First-principles data

| Crystal | Space group | System | experiment | Method | Remark | Result |
|---|---|---|---|---|---|---|
| MgN6 | Fddd, orthorhombic | - | - | HSE12s | - | calculated band gap 5.7 eV |
| Cr3V | Immm, orthorhombic | - | - | PBEsol+DMFT | - | maximum long-time d-shell magnetic moment in the paramagnetic phase 0.111 μB; maximum instantaneous local moment of a d shell 1.955 μB; effective mass enhancement 1.229 |
| AuPd4Sn | C2/m, monoclinic | uniaxial [001] strain of +0.75% | - | SevenNet-0 (machine-learned potential) | - | strain energy per atom 0.128 meV atom⁻¹; longitudinal stress in uniaxial tension (+) or compression (−) 0.286 GPa |
| La3O4Br | P4/mmm | - | - | r2SCAN meta-GGA | - | mean atomic volume 20 Å^3/atom |
| Co2NbSi2Ta | P-4m2, tetragonal | (001) biaxial strain, ε = +1.5% | - | DFT (PBEsol) | - | calculated minimum direct band gap 1.203 eV |
| SSnTe | C2/m, monoclinic | (100) biaxial strain, ε = +0.8% | - | rVV10 | - | mean atomic volume 29 Å^3/atom |
| Sn2GeSi9 | P3m1 | - | - | r2SCAN meta-GGA | - | frequency of the lowest Γ-point optical mode (negative values denote imaginary frequencies) 42.05 cm^-1 |
| GaN2Ti3 | P63/mmc, hexagonal | - | - | r2SCAN+D3(BJ) | - | enthalpy of formation -1.6 eV/atom |
| MoNb | Fd-3m, cubic | using the VMo cell parameters | - | HSE06 hybrid DFT | - | electronic density of states near the Fermi level (within about 0.2 eV) 0.476 states/eV per atom; mean Fermi velocity ⟨vF⟩ 10.29 10⁵ m/s |
| NbAu5 | Cmmm | - | - | r2SCAN+D3(BJ) | - | mean atomic volume 17 Å^3/atom |
| Ag3AuIn2La2Mg2 | C2, monoclinic | - | - | r2SCAN meta-GGA | - | crystal density 7.501 g/cm^3; average distance from each atom to its closest neighbor 2.875 Å; cell parameter a 6.098 Å; unit-cell parameter b 12.74 Å; c 6.138 Å; conventional unit cell angle β 92.37 ° |
| KTaO3 | Pm-3m | +1.5% uniaxial strain along [110] | - | DFT-LDA | - | strain energy per atom 2.636 meV atom⁻¹; longitudinal stress in uniaxial tension (+) or compression (−) 4.573 GPa |
| AlIrRuZr | F-43m, cubic | - | - | DFT (PBEsol) | without LO-TO splitting | maximum zone-center phonon frequency (no LO-TO splitting) 286 cm^-1 |
| FeSi | Pm-3m | +2% biaxial strain in the (001) plane | unstrained FeSi (P213): density 6.1 g/cm³ | r2SCAN meta-GGA | - | crystal density 6.679 g/cm^3; average distance from each atom to its closest neighbor 2.385 Å; shortest Si–neighbor distance in the first coordination shell 2.385 Å; maximum first-shell Si–neighbour separation r_max 2.385 Å; out-of-plane strain normal to (001) -1.030 % |
| MoSe4W | Cm, monoclinic | - | - | HSE06+D3 | - | frequency of the lowest Γ-point optical mode (negative values denote imaginary frequencies) 107.0 cm^-1 |
| BrClF2PdRb2 | Amm2, orthorhombic | - | - | DFT-LDA | - | calculated band gap 1.3 eV |
| SeSnSr2Te3 | Ama2, orthorhombic | - | - | DFT (PBEsol) | - | mean atomic volume 34 Å^3/atom |
| La4As | Pm-3m | - | - | HSE06 hybrid DFT | - | polycrystalline Poisson's ratio ν (Hill average) 0.333; longitudinal wave velocity of the polycrystalline aggregate 3.401 km/s; transverse wave speed cT in a polycrystalline solid 1.704 km/s; Debye temperature (elastic) 166.2 K |
| auricupride (AuCu3) | - | - | volume 13.08 Å³/atom (diffraction) | HSE06 hybrid DFT | - | mean atomic volume 13 Å^3/atom |
| La3SnO | Pm-3m | +0.8% biaxial strain in the (001) plane | - | DFT-LDA | without LO-TO splitting | maximum zone-center phonon frequency (no LO-TO splitting) 383 cm^-1 |
| FMg6NPbSn | F-43m, cubic | - | - | r2SCAN meta-GGA | - | calculated band gap 0.0 eV |
| HfO4Sn | Pmmm, orthorhombic | using the SnGeO4 cell parameters | - | HISS | - | calculated minimum direct band gap 6.572 eV |
| tetragonal HfO3Sr | I4/mcm, tetragonal | (110) biaxial strain, ε = +1.5% | HfO3Sr (Pnma): band gap 6.1 eV (film, spectroscopic ellipsometry) | LC-ωPBE | - | calculated minimum direct band gap 11.13 eV |
| Ba2LaO6Ru | P-1, triclinic | at 4 gigapascals | Ba2LaO6Ru (P-1) at ambient pressure: ordered moment 1.96 μB (powder, for Ru, neutron diffraction) | DFT (PBEsol) | not the ground state | maximum local spin moment 1.650 μB |
| IrSi2Ti2 | P4/mbm, tetragonal | - | - | DFT (PBEsol) | - | frequency of the lowest Γ-point optical mode (negative values denote imaginary frequencies) 82.61 cm^-1 |
| BNi2 | P-62m, hexagonal | - | BNi2 (I4/mcm): bulk modulus 236.8 GPa (powder, high-pressure X-ray diffraction) | MACE-MPA-0 (machine-learned potential) | - | bulk modulus B0 233 GPa |
| CGaMo2 MAX phase | - | (0001) biaxial strain, ε = -1% | - | TASK | - | electronic density of states near the Fermi level (within about 0.2 eV) 0.490 states/eV per atom |
| chalcopyrite As2SiZn | - | at 3 gigapascals | As2SiZn (chalcopyrite, I-42d) at ambient pressure: band gap 1.7 eV (298 K) | HSE06 hybrid DFT | - | calculated band gap 1.7 eV |
| AuPd2V | P4/mmm, tetragonal | uniaxial ε_[100] = +1.5%, ε⊥ = 0 | - | HSE06 hybrid DFT | - | calculated band gap 0.0 eV |
| CdISb | P21/m, monoclinic | - | - | rVV10 | - | enthalpy of formation -0.4 eV/atom |
| zinc-blende AlP | - | (111) biaxial strain, ε = -1.5% | unstrained AlP (F-43m): thermal conductivity 0.9 W/(cm K) (300 K) | PET-OMAD-S (machine-learned potential) | - | directionally averaged lattice thermal conductivity κL at room temperature 87.04 W/m-K; κL perpendicular to c at room temperature 84.86 W/m-K; κL along the c axis at room temperature 91.41 W/m-K; lattice thermal conductivity (κxx + κyy + κzz)/3 at room temperature with one isotope per element 87.04 W/m-K |
| Ba3O9SrTa2 | P-3m1, trigonal | +2.4% (10-10) biaxial strain, out-of-plane dimension fixed | - | r2SCAN meta-GGA | - | strain energy per atom 12.27 meV atom⁻¹; average of the two in-plane principal stresses (tension taken as positive) 4.873 GPa |